When YSb3Te6 (space group Cm) (on the lattice of BiSb3Te6) is calculated with DFT-LDA, the calculated band gap is 0.26 eV. Measurements on GaS (P63/mmc) find a band gap of 2.5 eV. We ran HSE06@PBE on beta-GaS (space group P63/mmc) and found that its calculated band gap is 2.25 eV. We ran HSE06 hybrid DFT on MgZnSe2 (space group P3m1) (P3m1 order with 12% unlike pairs) and found that its calculated band gap is 2.54 eV. We ran r²SCAN+rVV10 on LaLuAl2O6 (space group I-42m) (+2% axial strain in the [110] direction) and found that its calculated band gap is 4.37 eV. When W4PtSi7 (space group Amm2) (under 4 GPa pressure) is calculated with LAK, the calculated band gap is 0.00 eV. When GeBi2Sb2Te7 (space group P3m1) (+2% (0001) biaxial strain) is calculated with HSE06@PBE (remark: doubtful: the step to a band edge, which was taken from another method's bands, may not hold here), the calculated band gap is 0.34 eV. When SrHfO3 (Pm-3m) is measured, the band gap is 6.1 eV (cubic perovskite). When cubic SrHfO3 (space group Pm-3m) is calculated with HSE06@PBE, the calculated band gap is 5.51 eV. Experimentally, Ba0.5Sr0.5TiO3 (alloy, Pm-3m) has an optical gap of 3.2 eV (film, spin-coated at 8000 rpm on Si(100), annealed 850 C, reflectance Tauc plot). When BaSrTi2O6 (space group Pm) (+1.6% biaxial strain in the (100) plane) is calculated with revPBE, the calculated band gap is 1.91 eV. We ran DFT (PBEsol) on a two-dimensional structure of Sb4S3SeTe2 (uniaxial ε = +4% along the shortest lattice translation) and found that its calculated band gap is 0.49 eV. We ran PBE+D3(BJ) on cubic perovskite CsSrF3 and found that its calculated band gap is 6.50 eV. We ran SCAN on KScHf2O6 (space group Amm2) (at 15 GPa) and found that its calculated band gap is 4.03 eV. When Ba2HfZrO6 (space group P4/mmm) (-2.4% (110) biaxial strain) is calculated with HSE06@PBE, the calculated band gap is 5.06 eV. Experiment gives unstrained HfO2 (phase not stated) a band gap of 5.8 eV. When ferroelectric orthorhombic HfO2 (+1% axial strain in the [100] direction) is calculated with GW (G₀W₀@PBE) (remark: doubtful: the k-points may have missed a band edge, or a crossing of bands), the calculated band gap is 5.97 eV. When ordered Ge0.5Si0.5O2 (space group Cmmm) (+1% axial strain in the [010] direction) is calculated with r2SCAN meta-GGA, the calculated band gap is 3.73 eV. In experiments on unstrained WO3 (phase not stated), the band gap is 2.8 eV (indirect, approximate). When α-WO3 (space group P4/nmm) (-1% (110) biaxial strain) is calculated with DFT (PBE), the calculated band gap is 0.65 eV. When WTeMo2O12 (space group P4) (-0.75% (100) biaxial strain) is calculated with DFT (PBE), the calculated band gap is 0.77 eV. We ran DFT (PBEsol) on H2TaNbSe6 (space group Fm-3m) (under 4 GPa pressure) and found that its calculated band gap is 0.00 eV. In experiments on SiC (F-43m), the band gap is 2.39 eV (cubic, 300 K). We ran DFT (PBE) on zinc blende SiC and found that its calculated band gap is 1.38 eV. In experiments on InP (P63mc), the band gap is 1.42 eV (nanostructure, 300 K, photoluminescence). We ran PBE0@PBE on wurtzite InP (space group P63mc) (+1.2% axial strain in the [0001] direction) and found that its calculated band gap is 1.93 eV. When Na5LiS6 (space group Amm2) (+2.4% biaxial strain in the (010) plane, other dimensions held) is calculated with DFT (PBEsol), the calculated band gap is 0.59 eV. We ran DFT (PBE) on InGaAl2O6 (space group Cm) (+1.5% (010) biaxial strain) and found that its calculated band gap is 2.58 eV. Experiment gives Si0.5Ge0.5 (alloy, amorphous) an optical gap of 1.45 eV (film, hydrogenated a-Si,Ge:H, about 50 at.% Ge, glow discharge, Tauc plot). We ran GFN1-xTB (tight binding) on ordered Si0.5Ge0.5 (space group I-4m2) (-1.6% (001) biaxial strain) and found that its calculated band gap is 0.18 eV. Experiment gives ZnO (P63mc) a band gap of 3.37 eV (300 K). When rock salt ZnO is calculated with DFT (PBE) (remark: doubtful), the calculated band gap is 0.70 eV. Experiment gives SnO (P4/nmm) a band gap of 0.7 eV. When α-SnO (space group P4/nmm) is calculated with DFT-LDA, the calculated band gap is 0.19 eV.